{"compound": "ScZrBi", "space_group": "P4/nmm", "method": "DFT-r2SCAN", "remark": "without LO-TO splitting", "ω_max(Γ) [cm-1]": 234}
{"compound": "TiPt5", "space_group": "Cmmm", "system": "on the lattice of TiRu5", "method": "DFT-HSE06", "remark": "without LO-TO splitting", "ω_max(Γ) [cm-1]": 266}
{"compound": "Ba₂CuAuO₄", "space_group": "P4/mmm", "system": "-3% biaxial strain in the (100) plane", "method": "SevenNet-0 (machine-learned potential)", "remark": "without LO-TO splitting", "ω_max(Γ) [cm-1]": 618}
{"compound": "La2Pd3NiAl2", "space_group": "P3m1", "method": "DFT-PBEsol", "remark": "without LO-TO splitting", "ω_max(Γ) [cm-1]": 300}
{"compound": "ZrTa", "space_group": "P4/nmm", "method": "DFT-HSE06", "remark": "without LO-TO splitting", "ω_max(Γ) [cm-1]": 180}
{"compound": "SrRh2Zn", "space_group": "R-3m", "method": "vdW-DF-cx", "remark": "without LO-TO splitting", "ω_max(Γ) [cm-1]": 230}
{"compound": "MgScCuSn", "space_group": "F-43m", "method": "PET-OMAD-S (machine-learned potential)", "remark": "without LO-TO splitting", "ω_max(Γ) [cm-1]": 230}
{"compound": "LaAlF₆", "space_group": "Fm3̄m", "method": "DFT-PBEsol", "remark": "without LO-TO splitting", "ω_max(Γ) [cm-1]": 628}
{"compound": "Lu2Al2GaN5", "space_group": "R-3m", "method": "PBE0", "remark": "without LO-TO splitting", "ω_max(Γ) [cm-1]": 740}
{"compound": "NiSn", "space_group": "P6₃/mmc", "system": "on the lattice of PtSn", "method": "BLYP", "remark": "doubtful: the result may have an error that comes from the set-up or the analysis; without LO-TO splitting", "ω_max(Γ) [cm-1]": 153}
{"compound": "Hf2S", "space_group": "P63/mmc", "system": "+2.4% biaxial strain in the (10-10) plane", "method": "DFT-HSE06", "remark": "without LO-TO splitting", "ω_max(Γ) [cm-1]": 301}
{"compound": "HfZrCTe", "space_group": "P6₃mc", "method": "PET-MAD-S 1.6 (machine-learned potential)", "remark": "without LO-TO splitting", "ω_max(Γ) [cm-1]": 531}
{"compound": "ordered Hg₀.₅Zn₀.₅Te", "space_group": "P3m1", "method": "DFT-HSE06", "remark": "without LO-TO splitting", "ω_max(Γ) [cm-1]": 181}
{"compound": "TiNbNi2Zn2", "space_group": "P-3m1", "system": "at 20 GPa", "method": "PET-OMAD-S (machine-learned potential)", "remark": "without LO-TO splitting", "ω_max(Γ) [cm-1]": 374}
{"compound": "CoNi7", "space_group": "Fm-3m", "method": "DFT-r2SCAN", "remark": "without LO-TO splitting", "ω_max(Γ) [cm-1]": 304}
{"compound": "ordered Ge₀.₅Si₀.₅O₂", "space_group": "Cmmm", "system": "at 16 GPa", "method": "DFT-PBEsol", "remark": "without LO-TO splitting", "ω_max(Γ) [cm-1]": 943}
{"compound": "NaPtPS4", "space_group": "I4/mcm", "system": "at 1 GPa", "method": "DFT-PBEsol", "remark": "without LO-TO splitting", "ω_max(Γ) [cm-1]": 572}
{"compound": "Mo6RhNi", "space_group": "Pm-3", "method": "MACE-MPA-0 (machine-learned potential)", "remark": "without LO-TO splitting", "ω_max(Γ) [cm-1]": 190}
{"compound": "Si₃GeSn₂", "space_group": "P3m1", "method": "DFT-PBEsol", "remark": "without LO-TO splitting", "ω_max(Γ) [cm-1]": 452}
{"compound": "ordered ZnSn₀.₅Si₀.₅As₂", "space_group": "I4̄2m", "system": "-1.6% biaxial strain in the (001) plane", "method": "DFT-HSE06", "remark": "without LO-TO splitting", "ω_max(Γ) [cm-1]": 427}
{"compound": "CsLiTeO₄", "space_group": "F4̄3m", "method": "DFT-PBEsol", "remark": "without LO-TO splitting", "ω_max(Γ) [cm-1]": 838}
{"compound": "TaNiGa", "space_group": "F4̄3m", "system": "+1% biaxial strain in the (001) plane", "method": "PET-OMat-S (machine-learned potential)", "remark": "without LO-TO splitting", "ω_max(Γ) [cm-1]": 260}
{"compound": "ordered Ga₀.₈Al₀.₂P₀.₂As₀.₈", "space_group": "R3m", "method": "DFT-PBEsol", "remark": "without LO-TO splitting", "ω_max(Γ) [cm-1]": 429}
{"compound": "CdCN₂ (cadmium cyanamide)", "space_group": "R3̄m", "system": "+1.5% uniaxial strain along [1-100]", "method": "DFT-PBEsol", "remark": "without LO-TO splitting", "ω_max(Γ) [cm-1]": 2037}
{"compound": "Cu₃AsTe₄", "space_group": "I4̄2m", "method": "DFT-r2SCAN", "remark": "without LO-TO splitting", "ω_max(Γ) [cm-1]": 193}
{"compound": "RbCrS₂", "space_group": "R3m", "system": "-1% biaxial strain in the (10-10) plane", "method": "DFT-r2SCAN", "remark": "without LO-TO splitting", "ω_max(Γ) [cm-1]": 335}
{"compound": "Li₄CuNCl₂", "space_group": "Immm", "method": "DFT-r2SCAN", "remark": "without LO-TO splitting", "ω_max(Γ) [cm-1]": 799}
{"compound": "kesterite Cu2ZnSnSe4", "space_group": "I-4", "method": "DFT-r2SCAN", "remark": "without LO-TO splitting", "ω_max(Γ) [cm-1]": 225, "measured": "highest zone-centre phonon = 236 cm⁻¹ (powder, Raman)"}
{"compound": "CsYHgF₆", "space_group": "P312", "system": "-1% uniaxial strain along [0001]", "method": "DFT-PBEsol", "remark": "without LO-TO splitting", "ω_max(Γ) [cm-1]": 442}
{"compound": "beta-HgS", "space_group": "F-43m", "system": "+1.2% shear strain between [110] and [001]", "method": "DFT-r2SCAN", "remark": "without LO-TO splitting", "ω_max(Γ) [cm-1]": 158, "measured": "HgS (F-43m): highest zone-centre phonon = 177 cm⁻¹ (film, optical spectra)"}
{"compound": "LiTiIrSn", "space_group": "F-43m", "method": "DFT-PBEsol", "remark": "without LO-TO splitting", "ω_max(Γ) [cm-1]": 407}
{"compound": "HfSe", "space_group": "I4₁md", "method": "vdW-DF3-opt1", "remark": "without LO-TO splitting", "ω_max(Γ) [cm-1]": 223}